Computed values

Calculations on a (100)-oriented surface of ordered W0.5Mo0.5 [Cmmm] (t_film = 9.4 Å) with PBEsol yield a mean distance to the nearest neighbour of 2.641 Å, a distance between the film's outermost nuclei of 7.566 Å and a shortest distance between two atoms of 2.609 Å.

With rigid-ion Morse (force field), we obtain for Ba3GeO5 [I4/mcm] a volume of 17.6 Å³ per atom.

Experiment gives In0.75Al0.25P (alloy, P63mc) a band gap of 2.05 eV (nanostructure, 300 K, cathodoluminescence). With PBE+D3, we obtain for ordered In0.75Al0.25P [Cm] a calculated band gap of 1.08 eV.

With PBE, we obtain for the (010) surface of NbVO5 [Cm] (3.7 Å film) an electron affinity of 4.67 eV.

With PET-OMAD-S (machine-learned potential), we obtain for Pb incorporated on the In sublattice (Pb(In)) in ordered Sc0.75In0.25N [R-3m] (1 out of 4) a substitution energy of 2.30 eV.

With MACE-MPA-0 (machine-learned potential), we obtain for a neutral Nb antisite on the Ta site (Nb(Ta)) in TaNb2N3 (tantalum niobium nitride) [P-6m2] (24-atom supercell, elemental reference states) a formation energy of 0.04 eV.

With RPBE, we obtain for a neutral vacancy on the Ga sublattice (V(Ga)) (site 4 of 4) in ordered GaP0.5As0.5 [P2] (32-atom supercell, elemental reference states) (remark: doubtful: it includes the strain energy of another functional's geometry) a formation energy of 2.95 eV.

Calculations on the (110) surface of RhTaO4 [I41md] (7.1 Å film) with HSE06@PBE yield an ionization energy of 7.59 eV.

With PBE, we obtain for pyrite-type PdSe2 a formation energy of -0.26 eV per atom.

Calculations on intermetallic InW [Pm-3m] with PBE yield a volume of 18.3 Å³ per atom.

Calculations on a substitutional Sb dopant (Sb(C)) in C [R-3m] (+0.5% biaxial strain in the (111) plane, 1/32 doping) with PET-OMat-S (machine-learned potential) yield a substitution energy of 12.23 eV.

With PBE+D3(BJ), we obtain for a neutral vacancy on the Se sublattice (V(Se)) (site 1 of 2) in ordered WSe0.5Te1.5 [Pm] (24-atom supercell, elemental reference states) a formation energy of 3.60 eV.

With PET-OMat-S+D3(BJ) (machine-learned potential), we obtain for a neutral S antisite on the Sn site (S(Sn)) (next to 4 S and 2 Se) in a sheet of ordered SnSe0.5S1.5 (36-atom supercell, elemental reference states) a formation energy of 2.54 eV.

With PBE+D3(BJ), we obtain for a 2D form of ordered W0.5Mo0.5Te2 [Pmn21] (number of layers: 3) a cleavage energy of 0.60 J/m².

With HSEsol, we obtain for the (100) surface of HfTiO4 [Pmn21] (5.9 Å film) an electron affinity of 3.03 eV.

With PBE0@PBE, we obtain for a 2D form of ordered GaSe0.25S0.75 [Cm] (1 layer thick) a calculated band gap of 3.94 eV.

With r2SCAN, we obtain for a neutral vacancy on the Ni sublattice (V(Ni)) (site 1 of 2) in CoNi3Si8 (cobalt nickel silicide) [Pmmm] (supercell of 24 atoms) a density of states within about 0.4 eV of the Fermi level of 0.225 states/eV per atom.

With PBEsol, we obtain for a (010)-oriented surface of GeSi5 [Imm2] (17.4 Å thick hydrogen-passivated film) a calculated smallest direct gap of 0.707 eV.

With PBEsol, we obtain for a (110)-oriented surface of intermetallic Ni3Al4 [C2/m] (t_film = 3.6 Å) a mean distance to the nearest neighbour of 2.356 Å, a distance between the film's outermost nuclei of 2.838 Å and a shortest distance between two atoms of 2.304 Å.

Calculations on In substituting for Si (site 3 of 3) in SnGe2Si3N8 [Pm] (11.1% In) with B3LYP (remark: doubtful: the step to a band edge, which was taken from another method's bands, may not hold here) yield a calculated gap between filled and empty levels of 0.646 eV.

With PBE, we obtain for Sc2InN3 [Immm] a volume of 12.0 Å³ per atom.

With PBE+D3(BJ), we obtain for a neutral vacancy on the S sublattice (V(S)) in Ga4Te2SeS [P3m1] (supercell of 32 atoms) a mean outward shift of the defect site's first shell of neighbours of -0.092 Å and a largest shift of a host atom of 0.102 Å.

With r2SCAN, we obtain for Hf incorporated on the Nb sublattice (Hf(Nb)) in ordered Ta0.5Nb0.5C [P-6m2] (doped with 25% hafnium) a density of states within about 0.4 eV of the Fermi level of 0.634 states/eV per atom.

With PBEsol, we obtain for A15 Cr3Si a density of states within about 0.4 eV of the Fermi level of 0.682 states/eV per atom.

Calculations on the (10-11) surface of BaSr4 [R-3m] (10.9 Å film) with r2SCAN yield a work function of 2.43 eV.

With PBE, we obtain for Ga incorporated on the Sn sublattice (Ga(Sn)) (site 3 of 4) in ordered Sn0.5Ge0.25Si0.25 [P3m1] (1 out of 16) a density of states within about 0.4 eV of the Fermi level of 0.116 states/eV per atom.

With PBE, we obtain for Bi substituting for Te (next to 3 In and 3 Sb) in a sheet of InSbTe3 (1 in 12) a substitution energy of 0.98 eV.

With HSE06, we obtain for a neutral Al antisite on the S site (Al(S)) in ordered AlSe0.5S0.5 [P-6m2] (supercell of 72 atoms) a calculated widest gap near the Fermi level of 0.539 eV, a calculated gap between filled and empty levels of 0.412 eV, a net spin moment of the cell of 1 μB and a largest spin moment on one atom of 0.057 μB.

With vdW-DF-C09, we obtain for a (10-10)-oriented surface of ordered Sc0.5In0.5N [R-3m] (t_film = 3.8 Å) an electron affinity of 4.00 eV.

Calculations on a (010)-oriented surface of TaNbO5 (tantalum niobium oxide) [Cm] (t_film = 3.8 Å) with PBE yield an ionization energy of 6.70 eV.

Calculations on Se incorporated on the P sublattice (Se(P)) in MnTiP2 (manganese titanium phosphide) [P-3m1] (doped with 25% selenium) with r2SCAN yield a density of states within about 0.4 eV of the Fermi level of 0.431 states/eV per atom, a spin polarisation near the Fermi level of -5.74 %, a net spin moment of the cell of 8.089 μB and a largest spin moment on one atom of 3.947 μB.

With PBEsol, we obtain for LaSi2TaO8 [I-4m2] a formation energy of -2.91 eV per atom.